Calculated properties

YScGa4N6 [Cm], -0.8% biaxial strain in the (100) plane / PBEsol / computed bandgap energy: 2.72 eV
ZnGeN2 [Pmc21] / mBJ / computed bandgap energy: 2.52 eV; vs lab value: ZnGeN2 (Pna21): band gap 3.4 eV (direct)
ordered SnS<sub>1.75</sub>Se<sub>0.25</sub> [Pm, No. 6], +3% uniaxial strain along [100], other dimensions held / HSE06@PBE / computed bandgap energy: 1.40 eV
Sn3SiGe4 [Amm2], +0.8% uniaxial strain along [001] / PBEsol / computed bandgap energy: 0.00 eV
Sc<sub>2</sub>GaN<sub>3</sub> [Immm, No. 71], +2.4% uniaxial strain along [100] / PBEsol / computed bandgap energy: 0.73 eV
zinc-blende AlP [F-43m], +1.5% uniaxial strain along [001], other dimensions held / HSE06 / computed bandgap energy: 2.29 eV; vs lab value: unstrained AlP (F-43m): band gap 2.43 eV
Ga<sub>6</sub>PAs<sub>3</sub>Sb<sub>2</sub> [Cm, No. 8] / LDA / computed bandgap energy: 0.00 eV
ordered CuIn<sub>0.5</sub>Ga<sub>0.5</sub>Te<sub>2</sub> [I-4, No. 82], +3% uniaxial strain along [001] / mBJ / computed bandgap energy: 0.85 eV; vs lab value: CuIn0.5Ga0.5Te2 (alloy, I-42d): band gap 1.27 eV (film, optical absorption)
Ga<sub>2</sub>ScInO<sub>6</sub> [R3, No. 146] / LDA / computed bandgap energy: 2.75 eV
ideal β-cristobalite germania, on the lattice of TiO2 / HSE06 / computed bandgap energy: 2.59 eV; vs lab value: unstrained GeO2 (rutile, P42/mnm): band gap 4.68 eV
ordered Hg<sub>0.5</sub>Zn<sub>0.5</sub>S<sub>0.5</sub>Se<sub>0.5</sub> [R3m, No. 160] / HSE06@PBE / computed bandgap energy: 1.21 eV
ordered Sc<sub>0.5</sub>Al<sub>0.5</sub>N [P3m1, No. 156] / HSEsol / computed bandgap energy: 4.32 eV
ordered PbZr<sub>0.5</sub>Ti<sub>0.5</sub>O<sub>3</sub> [Imm2, No. 44] / HSEsol / computed bandgap energy: 3.88 eV
Mn<sub>2</sub>Co<sub>2</sub>N [P4/mmm, No. 123], +1% biaxial strain in the (110) plane / PBEsol / computed bandgap energy: 0.00 eV
ordered Ge<sub>0.25</sub>Si<sub>0.75</sub>O<sub>2</sub> [P3, No. 143] / HSE06@PBE / computed bandgap energy: 6.64 eV
CdHg4ZnTe6 [Cm] / RPBE / computed bandgap energy: 0.00 eV
MgPbO<sub>2</sub> [P4/nmm, No. 129], -1.6% uniaxial strain along [001] / WC / computed bandgap energy: 1.79 eV
HfTi2Si2 [I4/mmm] / r²SCAN+rVV10 / computed bandgap energy: 0.00 eV
ordered Mg<sub>0.5</sub>Zn<sub>0.5</sub>O [Pmmn, No. 59], +3.6% uniaxial strain along [001] / r²SCAN+rVV10 / computed bandgap energy: 2.49 eV; vs lab value: Mg0.5Zn0.5O (alloy, P63mc): band gap 4.5 eV (film)
BeZnSeTe [P3m1, No. 156], +1.5% biaxial strain in the (0001) plane / r²SCAN+D3(BJ) / computed bandgap energy: 1.71 eV
Nb<sub>3</sub>MoS<sub>8</sub> [Pmm2, No. 25] / vdW-DF-C09 / computed bandgap energy: 0.00 eV
TiWO5 [Pmn21], +1% biaxial strain in the (001) plane, other dimensions held / r²SCAN / computed bandgap energy: 1.65 eV
ordered Hf<sub>0.5</sub>Ti<sub>0.5</sub>SnO<sub>4</sub> [P3m1, No. 156], +1.5% uniaxial strain along [0001] / PBEsol / computed bandgap energy: 3.67 eV
In3AlGa2N6 [P31m], +1.5% uniaxial strain along [0001] / PBE0@PBE / computed bandgap energy: 2.15 eV
WMoO6 [P4/n], +1.5% biaxial strain in the (001) plane, other dimensions held / PBE / computed bandgap energy: 0.18 eV
In<sub>2</sub>NSb [R3m, No. 160], +0.75% uniaxial strain along [11-20] / PBE / computed bandgap energy: 0.00 eV
LiLaV<sub>2</sub>O<sub>7</sub> [I-4m2, No. 119], +2% uniaxial strain along [110] / PBEsol / computed bandgap energy: 0.27 eV
In2GaAlO6 [P-6m2], -1.5% biaxial strain in the (0001) plane / HSE06@PBE / computed bandgap energy: 3.64 eV
ordered WS<sub>0.75</sub>Se<sub>1.25</sub> [Cm, No. 8], +1.5% biaxial strain in the (100) plane, other dimensions held / PBE+D3(BJ) / computed bandgap energy: 0.83 eV
AgAuPd<sub>2</sub>In<sub>8</sub> [P422, No. 89] / PBEsol / computed bandgap energy: 0.00 eV
indium monoselenide, 2D sheet, +2.4% uniaxial strain in its plane, at right angles to a shortest lattice vector, other dimensions held / PBE0@PBE / computed bandgap energy: 2.53 eV
PdNiSi [P-62m, No. 189], +2% biaxial strain in the (11-20) plane / PBE / computed bandgap energy: 0.00 eV